Simulation summary

When tetragonal ScPt2Co intermetallic (P4/mmm) is calculated with DFT (LDA), the DOS within ~0.2 eV of EF is 1.002 states/eV per atom, the avg. Fermi velocity vF is 2.674 10⁵ m/s, the spin polarization near the Fermi level is -53.63 % and the highest spin moment of any atom is 1.345 μB.

When ScIn3S6 (R-3) (+1% biaxial strain in the (10-10) plane, other dimensions held) is calculated with DFT-HSE06, the computed bandgap energy is 2.00 eV.

We ran DFT-HSE06 on trigonal STe2Zn3 (P3m1) (+0.5% [1-100] uniaxial strain) and found that its unit-cell edge length a is 4.190 Å, its length of lattice vector c is 20.53 Å, its calculated density is 5.159 g/cm^3, its ⟨dNN⟩ is 2.502 Å, its minimum first-shell distance around S is 2.347 Å and its longest S bond length in the first coordination shell is 2.503 Å.

We ran DFT-HSE06 on CaWS4 (P2/c) and found that its average distance from the S site to its first coordination shell is 2.574 Å.

We ran rev-vdW-DF2 on monoclinic AlBNP (C2/m) (at 5 GPa) and found that its electron effective mass is 0.50 m₀.

We ran DFT-r2SCAN on trigonal CsHgScF6 (cesium mercury scandium fluoride) (P312) (cell parameters taken from CsHgGaF6) (remark: doubtful: two programs disagree under PBEsol) and found that its mh* (harmonic average over directions) is 6.935 m₀.

When LiBa4Bi3O12 (Im-3m) (+1% uniaxial strain along [111]) is calculated with B3PW91, the computed bandgap energy is 2.34 eV.

When Au2In2Sb (P3m1) is calculated with DFT-r2SCAN, the unit-cell edge length a is 4.469 Å, the length of lattice vector c is 7.089 Å, the calculated density is 10.09 g/cm^3, the ⟨dNN⟩ is 2.835 Å, the minimum first-shell distance around Au is 2.735 Å and the longest Au bond length in the first coordination shell is 2.958 Å.

We ran SevenNet-0 (machine-learned potential) on orthorhombic As2Bi3Ga3In2 (Imm2) and found that its bulk modulus is 36 GPa.

When trigonal Sn4Pb intermetallic (P-3m1) is calculated with MACE-MPA-0 (machine-learned potential) (remark: without LO-TO splitting), the top zone-centre optical mode is 87 cm-1.

We ran DFT-PBEsol on trigonal Ti2WPt3 intermetallic (P3m1) (at 6 GPa) and found that its magnetic moment per atom is 0.08 μB/atom.

We ran GW (G0W0 from HSE06) on rhombohedral H12O9TeZn (R3) and found that its computed bandgap energy is 7.03 eV.

When GaB4AsSb4 (Cm) is calculated with DFT-r2SCAN, the volume per atom is 19.0 Å³ per atom.

When rhombohedral ordered ScSb0.5As0.5 (R-3m) is calculated with DFT-HSE06 (remark: doubtful: it includes the strain energy of another functional's geometry), the ΔEf is -1.35 eV/atom.

We ran BEEF-vdW on Hf5TiC4N2 (C2/m) and found that its ΔEf is -1.26 eV/atom.

We ran DFT-r2SCAN on tetragonal SrCu2S4 (strontium copper sulfide) (I41/a) and found that its volume per atom is 20.9 Å³ per atom.

We ran r2SCAN+rVV10 on Co2SeS (P-3m1) and found that its DOS within ~0.4 eV of EF is 0.708 states/eV per atom.

When trigonal Ga2InSe2Te (P3m1) (biaxially strained by -2% in the (0001) plane) is calculated with GW (G0W0 from HSE06), the computed min. direct gap is 1.690 eV.

When NbRh2Co (P4/mmm) is calculated with DFT-PBEsol, the DOS within ~0.2 eV of EF is 0.700 states/eV per atom, the avg. Fermi velocity vF is 4.051 10⁵ m/s, the G_VRH is 154.3 GPa, the isotropic Young's modulus in the Voigt–Reuss–Hill (VRH) scheme is 389.7 GPa, the stiffness matrix element C11 is 422.2 GPa and the stiffness matrix element C12 is 193.8 GPa.

We ran DFT-r2SCAN on tetragonal Rh4NiAuZn6 intermetallic (I4/mmm) and found that its volume per atom is 13.5 Å³ per atom.

We ran DFT-r2SCAN on trigonal ordered Cd0.5Hg0.5Se0.5Te0.5 (P3m1) and found that its ΔEf is -0.41 eV/atom.

We ran DFT-r2SCAN on monoclinic As2Bi3La6Sb (C2/m) and found that its unit-cell edge length a is 20.00 Å, its b lattice parameter is 4.577 Å, its length of lattice vector c is 9.196 Å, its calculated density is 7.027 g/cm^3, its ⟨dNN⟩ is 3.182 Å and its angle β between the conventional lattice vectors a and c is 103.5 deg.

When LaVRhSn4 (Pnma) is calculated with DFT-PBE, the ΔEf is -0.37 eV/atom.

We ran DFT-r2SCAN on high quartz (silicon dioxide) and found that its ΔEf is -3.01 eV/atom. Measurements on SiO2 (phase not stated) find a formation enthalpy of -911 kJ/mol (298 K, crystalline).

We ran DFT-r2SCAN on monoclinic AgCuO3Sb (Pc) (remark: without LO-TO splitting) and found that its top zone-centre optical mode is 647 cm-1.

We ran DFT-PBEsol on BaLuAgS2Te (Cmcm) and found that its electron effective mass is 0.67 m₀.

We ran rSCAN on cubic germanium monoselenide (Pm-3m) and found that its computed bandgap energy is 0.00 eV. Measurements on GeSe (Pnma) find a band gap of 1.2 eV (optical).

We ran DFT-HSE06 on trigonal AsCuPZr2 (P3m1) (at 10 GPa) and found that its computed bandgap energy is 0.00 eV.

We ran DFT (LDA) on cubic silicon ditelluride (Pa-3) and found that its volume per atom is 25.6 Å³ per atom.

We ran DFT-r2SCAN on PbCdSn2Se4 (Cccm) (remark: doubtful: it includes the strain energy of another functional's geometry) and found that its ΔEf is -0.50 eV/atom.

We ran rSCAN on trigonal SrPd2O6 (strontium palladium oxide) (P-31m) (remark: doubtful: it includes the strain energy of another functional's geometry) and found that its ΔEf is -0.95 eV/atom.

When KRb3Li4Te4 (I4mm) (-1.5% biaxial strain in the (001) plane) is calculated with N12 (remark: doubtful), the mh* (harmonic average over directions) is 0.787 m₀.